Simulation summary

Within r2SCAN, Rh2AlSi2 (P-3m1) is found to have a formation energy of -0.7 eV/atom.
Gd3Bi2O8 (No. 8) was studied in r²SCAN+rVV10, where its formation energy equals -2.7 eV/atom.
Y13Mg2 (P-1) was studied in r2SCAN, where its formation energy equals 0.0 eV/atom.
Within r²SCAN+rVV10, AlGeSe3 (No. 162) is found to have a formation energy of -0.6 eV/atom.
Within r²SCAN+rVV10, CaLaPd (No. 63) is found to have a formation energy of -0.5 eV/atom.
Within r2SCAN, Zr4PdCu3 (No. 8) is found to have a formation energy of -0.3 eV/atom.
Within r2SCAN, RuCuZn2 (No. 225) is found to have a formation energy of -0.1 eV/atom.
Within r2SCAN, Mn3RuAl4 (No. 51) is found to have a formation energy of -0.4 eV/atom.
In experiments on NiTiO3 (R-3), the formation enthalpy is -1202 kJ/mol (298 K, Kubaschewski's thermochemical tables). Within r²SCAN+U, ilmenite NiTiO3 (No. 148) is found to have a formation energy of -2.5 eV/atom.
ordered Ge0.5Si0.5O2 (No. 152) was studied in r2SCAN, where its formation energy equals -2.4 eV/atom.
Within HSE06, LuCu2O4 (No. 88) is found to have a formation energy of -1.7 eV/atom.
As measured, ZnSiP2 (I-42d) has a formation enthalpy of -123.9 kJ/mol, or -0.321 eV/atom. chalcopyrite ZnSiP2 was studied in r2SCAN, where its formation energy equals -0.4 eV/atom.
Within r2SCAN, Sr2Zn3 (No. 63) is found to have a formation energy of -0.2 eV/atom.
Ga3SeS3 (I-43m) was studied in r2SCAN, where its formation energy equals -0.6 eV/atom.
Experimentally, ZrO2 (phase not stated) has a formation enthalpy of -1090 kJ/mol (298 K). ZrO2 (No. 162) (spin-unpolarized) was studied in r²SCAN+U+rVV10, where its formation energy equals -3.7 eV/atom.
Within r²SCANh, Be15SnSe8S8 (Fmm2) is found to have a formation energy of -1.0 eV/atom.
Hg16Zn8OSe24 (No. 1) (spin-unpolarized) was studied in r²SCAN+rVV10, where its formation energy equals -0.4 eV/atom.
Experimentally, CdF2 (Fm-3m) has a formation enthalpy of -164.9 kcal/mol (298 K). Within r2SCAN, fluorite CdF2 is found to have a formation energy of -2.5 eV/atom.
Ca7CdZn8O16 (No. 8) was studied in r²SCANh, where its formation energy equals -2.3 eV/atom.
Sc6FeSb2 (P-62m) was studied in PBEsol, where its formation energy equals -0.6 eV/atom.
MgRuB (No. 62) was studied in r2SCAN, where its formation energy equals -0.2 eV/atom.
Within HSE06, ordered Ga0.5Al0.5N (No. 156) is found to have a formation energy of -1.0 eV/atom.
As measured, CoTiO3 (R-3) has a formation enthalpy of -1207.5 kJ/mol (trigonal, 298 K). ilmenite CoTiO3 was studied in HSE06, where its formation energy equals -2.5 eV/atom.
monoclinic Ag2Mo2O7 (No. 14) was studied in r2SCAN, where its formation energy equals -1.6 eV/atom.